crystal  symmetry  case  method  remark  result  lab value
LiPd7  Fm-3m  -  MACE-MPA-0 (machine-learned potential)  -  volume 15.2 Å³/atom  -
ceria (CeO2)  -  biaxially strained by +2.25% in the (001) plane  DFT-r2SCAN  doubtful  mean electron mass 3.51 m_e  -
aluminum nitride AlN  -  biaxially strained by +3% in the (0001) plane  DFT-PBEsol  -  bulk modulus 168 GPa  unstrained AlN (P63mc): bulk modulus = 201 GPa (ceramic, hot pressed, 1% porosity)
PdAuSn intermetallic  I4/mmm  -  PET-OMAD-S (machine-learned potential)  -  elastic constant C44 25.41 GPa; Poisson's ratio (Hill average) 0.383; longitudinal speed of sound in a polycrystal 3.539 km/s; transverse speed of sound in a polycrystal 1.540 km/s; elastic Debye temperature 196.0 K  -
MgBe7 intermetallic  P-6m2  -  PET-OMAD-S (machine-learned potential)  -  bulk modulus 94 GPa  -
TiNbWAl5 intermetallic  P4/mmm  -  PET-MAD-S 1.6 (machine-learned potential)  -  elastic constant C44 80.85 GPa; Poisson's ratio (Hill average) 0.323  -
zinc-blende BeSe  F-43m  at 8 GPa  DFT (LDA)  without LO-TO splitting  top optical phonon 580 cm-1  BeSe (F-43m): highest zone-centre phonon = 501 cm⁻¹ (film, Raman scattering)
cubic perovskite KTaO3  -  biaxially strained by +2% in the (001) plane  DFT-r2SCAN  -  calculated smallest direct gap 3.114 eV  unstrained KTaO3 (Pm-3m): smallest direct gap = 4.15 eV (295 K, spectroscopic ellipsometry)
calcium oxide CaO  -  uniaxially strained by +3% along [001], zero transverse strain  DFT-PBEsol  -  energy relative to the unstrained cell 7.551 meV/atom; uniaxial stress, positive in tension 5.665 GPa  -
strontium magnesium antimonide SrMg2Sb2  P-3m1  +2% (0001) biaxial strain, out-of-plane dimension fixed  DFT-r2SCAN  -  energy relative to the unstrained cell 7.666 meV/atom; mean in-plane stress, positive in tension 1.968 GPa  -
ordered AlAs0.5Sb0.5  P-4m2  biaxially strained by +1.5% in the (001) plane  DFT (LDA)  -  hole mass (harmonic mean over directions) 0.163 m_e  -
zirconium platinum silicide ZrPt2Si2  I4/mmm  -  PET-OMAD-S (machine-learned potential)  -  shear modulus (Hill average) 55.45 GPa; Young's modulus (Hill average) 151.4 GPa; elastic constant C11 245.4 GPa; elastic constant C12 130.8 GPa; elastic constant C13 162.3 GPa; elastic constant C33 310.4 GPa  -